HfPt2NiSi4 [Pm] was studied in DFT (PBEsol), where its volume per atom equals 15.1 Å^3/atom.
Within DFT (r2SCAN), tetragonal palladium(II) sulfide is found to have a volume per atom of 17.4 Å^3/atom. In experiments on it, the volume is 17.07 Å³/atom (diffraction).
Mo6PtAl [Pm-3] (biaxial ε∥ = -1.6%, (110) plane) was studied in EAM (force field), where its volume per atom equals 15.9 Å^3/atom.
Within rev-vdW-DF2, CoAgNi [P3m1] (-1.5% axial strain in the [0001] direction) (remark: doubtful) is found to have a volume per atom of 12.9 Å^3/atom.
Ba2TiSnO6 [P4/mmm] (biaxial ε∥ = -3%, (110) plane) was studied in PET-OMAD-S (machine-learned potential), where its volume per atom equals 12.8 Å^3/atom.
Within DFT (PBEsol), IrRhCu6 [P-6m2] is found to have a volume per atom of 12.0 Å^3/atom.
Within PET-OMat-S (machine-learned potential), Ti3Te4 [C2/m] is found to have a volume per atom of 24.4 Å^3/atom.
Within DFT (PBEsol), Mo5B2Si [I4/mcm] is found to have a volume per atom of 12.4 Å^3/atom. In the lab, it shows a volume of 12.46 Å³/atom (diffraction).
Within DFT (r2SCAN), TiMoC2 [R-3m] (-1.2% axial strain in the [0001] direction) is found to have a volume per atom of 10.1 Å^3/atom.
Cd4SSe3 [P4/mmm] was studied in DFT (PBEsol), where its volume per atom equals 21.6 Å^3/atom.
Within DFT (PBE), Cs2CuInCl6 [Fm-3m] is found to have a volume per atom of 27.8 Å^3/atom.
TaNb5C6 [Pmm2] was studied in DFT (PBEsol), where its volume per atom equals 11.3 Å^3/atom.
Within DFT (PBE), ordered In0.8Al0.2P [R3m] is found to have a volume per atom of 25.2 Å^3/atom.
Within MACE-MPA-0 (machine-learned potential), Ca2OsH6 [Fm-3m] is found to have a volume per atom of 10.6 Å^3/atom.
zinc telluride [P6422] was studied in DFT (LDA), where its volume per atom equals 25.2 Å^3/atom. In experiments on ZnTe (F-43m), the volume is 28.08 Å³/atom (diffraction).
Within SCAN, Mg4HfSiO8 [C2/m] is found to have a volume per atom of 10.5 Å^3/atom.
ScPb2TaO6 [Pmm2] was studied in DFT (PBE), where its volume per atom equals 14.2 Å^3/atom.
L12 Ni3Pt (biaxial ε∥ = +0.75%, (001) plane) was studied in MEAM (force field), where its volume per atom equals 12.0 Å^3/atom.
AuAg3In3Ga [Amm2] was studied in DFT (PBE), where its volume per atom equals 20.5 Å^3/atom.
Within MACE-MPA-0 (machine-learned potential), PdRuSi2 [P21/m] (biaxial ε∥ = +2%, (001) plane) is found to have a volume per atom of 14.6 Å^3/atom.
Ba3SnTi2O9 [P4/mmm] (-0.8% axial strain in the [001] direction) was studied in DFT (PBE), where its volume per atom equals 13.6 Å^3/atom.
Within PET-OMat-S (machine-learned potential), ordered GaTe0.5S0.5 [Fmmm] is found to have a volume per atom of 25.9 Å^3/atom.
CaPb2 [P63/mmc] (biaxial ε∥ = -2%, (0001) plane) was studied in PET-OMat-S (machine-learned potential), where its volume per atom equals 31.9 Å^3/atom.
PbSi3C2Ge2 [P3m1] was studied in DFT (PBE), where its volume per atom equals 16.6 Å^3/atom.
Within DFT (PBE), MgZnO2 [P3m1] (-0.8% uniaxial strain along [0001]) is found to have a volume per atom of 12.2 Å^3/atom.
Within DFT (PBEsol), ordered Ge0.25Si0.75 [Cmcm] is found to have a volume per atom of 20.8 Å^3/atom.
Within DFT (PBEsol), Fe2CoNiB4 [Pm] is found to have a volume per atom of 7.7 Å^3/atom.
anti-CdCl2-type caesium oxide (biaxial ε∥ = -3.6%, (0001) plane) was studied in MS2, where its volume per atom equals 33.8 Å^3/atom. Experimentally, unstrained Cs2O (R-3m) has a volume of 33.10 Å³/atom (diffraction).
Within GFN1-xTB (tight binding), wurtzite indium(III) phosphide (biaxial ε∥ = +1%, (0001) plane) is found to have a volume per atom of 27.1 Å^3/atom. Experimentally, unstrained InP (F-43m) has a volume of 25.27 Å³/atom (diffraction).
Within PET-OMat-S (machine-learned potential), alpha-titanium [P63/mmc] is found to have a volume per atom of 17.3 Å^3/atom. When it is measured, the volume is 17.66 Å³/atom (diffraction).
BaSc2ZrS4 [C2/m] was studied in DFT (PBE), where its volume per atom equals 22.4 Å^3/atom.
MgW [Cmmm] (biaxial ε∥ = -1.5%, (001) plane) was studied in DFT (PBEsol), where its volume per atom equals 16.2 Å^3/atom. Experimentally, unstrained MgW (P2/c) has a volume of 32.58 Å³/atom (diffraction).